Simulation summary

- magnesium oxide (space group Ibam, orthorhombic): DD-RSH-CAM computed largest spacing between adjacent energy levels near the Fermi level 7.075 eV, computed gap between the highest occupied and lowest unoccupied levels 7.075 eV; vs experiment: MgO (rock salt, Fm-3m): band gap 7.83 eV
- AlIn3As3Sb (space group Pm, monoclinic), neutral aluminum antisite on the indium site (next to 4 As), 32-atom supercell: evGW@r2SCAN computed largest spacing between adjacent energy levels near the Fermi level 0.505 eV, computed gap between the highest occupied and lowest unoccupied levels 0.505 eV
- TaVO5 (space group Pmc21): DSH computed largest spacing between adjacent energy levels near the Fermi level 4.002 eV, computed gap between the highest occupied and lowest unoccupied levels 4.002 eV
- AgGaSTe (space group Cc), Zn substituting for Ga, 1 in 8: r²SCAN computed largest spacing between adjacent energy levels near the Fermi level 1.093 eV, computed gap between the highest occupied and lowest unoccupied levels 0.000 eV
- Be3ZnTe4 (space group P-43m), As substituting for Te, 1 in 32: HSE computed largest spacing between adjacent energy levels near the Fermi level 2.509 eV, computed gap between the highest occupied and lowest unoccupied levels 0.000 eV
- Se2Cl (space group C2/m): r2SCAN50 computed largest spacing between adjacent energy levels near the Fermi level 3.808 eV, computed gap between the highest occupied and lowest unoccupied levels 3.808 eV
- CsClF2 (space group Pnnm, orthorhombic), neutral fluorine vacancy, 32-atom supercell: r2SCAN+D3(BJ) computed largest spacing between adjacent energy levels near the Fermi level 2.186 eV, computed gap between the highest occupied and lowest unoccupied levels 2.025 eV
- V4Ba3O13 (space group C2/c, monoclinic), bromine replacing oxygen (site 1 of 7), 1 in every 26 substituted: HSE computed largest spacing between adjacent energy levels near the Fermi level 2.461 eV, computed gap between the highest occupied and lowest unoccupied levels 1.488 eV, net magnetic moment of the simulation cell (spin only) 1 Bohr magnetons, largest on-site spin moment 0.376 Bohr magnetons